DFT results

We ran MACE-MPA-0 (a learned potential that was trained on PBE), at its own relaxed structure and not DFT's on alpha-Ta2C (P-3m1) and found that its volume is 13.8 Å³ per atom. Measurements on it find a volume of 13.77 Å³/atom (293 K, diffraction).
When BaS₅Sn₂ (Pccn, No. 56) is calculated with HSE06 hybrid DFT, the volume is 26.1 Å³ per atom. In experiments on BaS5Sn2 (Pccn), the volume is 25.21 Å³/atom (293 K, diffraction).
When europium hexaboride (EuB₆) (Pm-3m, No. 221) is calculated with r2SCAN, at 300 K with vibrations, the volume is 10.4 Å³ per atom. Measurements on it find a volume of 10.51 Å³/atom (diffraction).
We ran vdW-DF3-opt2 on rocksalt cobaltous oxide and found that its volume is 9.0 Å³ per atom. In the lab, it shows a volume of 9.71 Å³/atom (diffraction).